Calculated properties

At the r²SCAN+rVV10 level, C6H6N2S [P21/c] shows an atomic volume of 10.3 Å3/atom. When it is measured, the volume is 11.16 Å³/atom (300 K, diffraction).

At the hybrid DFT (HSE06) level, Pd₄SnTe₅ [C2/m] shows a computed Eg^SOC of 0.00 eV.

According to r²SCAN+rVV10, BaIn₂As [P4mm] has a reflection dip wavelength λ_dip of 400 nm and a R at the reflectance dip of 50 %.

According to r²SCAN+U, ZnMnSnO₄ [P4₁22] has a Bader partial charge averaged over Zn sites of 1.35 e, a Bader partial charge averaged over Mn sites of 1.50 e, a Bader partial charge averaged over Sn sites of 2.53 e and a Bader partial charge averaged over O sites of -1.34 e.